Simulation summary

* tetragonal Zr4NiGe (I422): vdW-DF3-opt2 volume 19 Å³/atom
* rhombohedral Sc3S2 (R-3m), applied [11-20]–[0001] shear of +6.75%: PBEsol density of states within about 0.2 eV of the Fermi level 0.938 states/eV per atom, energy relative to the unstrained cell 13.63 meV/atom, shear stress 3.295 GPa
* cubic Mo3Zn (Pm-3n): PBEsol (remark: doubtful: the average over energy may be far from the value at the Fermi level itself, and can even change the other way) density of states within about 0.2 eV of the Fermi level 0.656 states/eV per atom
* BaPt2Zn2 (I4/mmm), +3.38% shear strain between [100] and [001]: PET-OMAD-S (machine-learned potential) (remark: without LO-TO splitting) highest zone-center phonon frequency 179 cm-1
* trigonal Al3PBiSb (P3m1): HSE06 lowest optical phonon at the zone centre (negative if imaginary) 30.30 cm⁻¹
* foordite tin niobate, (001) plane strained biaxially by -4.5%: optB86b-vdW computed band gap 1.6 eV; vs lab value: unstrained SnNb2O6 (C2/c): optical gap = 2.33 eV (roughly, with about 2.45 eV in most powders from a flux, at an unstated temperature, by diffuse reflectance)
* trigonal Ta4CuAl3 (P3m1): PBEsol volume 16 Å³/atom
* orthorhombic MgLa2O4 (Imma): HSE06 (remark: without LO-TO splitting) highest zone-center phonon frequency 594 cm-1
* trigonal Ba3P2O2Se6 (P-3m1), (0001) plane strained biaxially by -0.75%: PBEsol (remark: without LO-TO splitting) highest zone-center phonon frequency 1050 cm-1
* trigonal Pd2Au7 (P-31m): MS1 volume 16 Å³/atom
* trigonal HfMo4Se10 (P-3m1): rVV10 density of states within about 0.4 eV of the Fermi level 0.623 states/eV per atom
* In3GaAl2P2As4 (P1): HSE06 (remark: doubtful: it includes the strain energy of another functional's geometry) energy of mixing from Ga2AlPAs2 and In2AlPAs2 in the Cm structure 4.594 meV/atom